C18H22Br4Hg2S2 (P-1): theory against experiment

Volume
- calculated, r2SCAN+rVV10: 12.07 Å³/atom
- experiment: 12.64 Å³/atom (293 K, diffraction)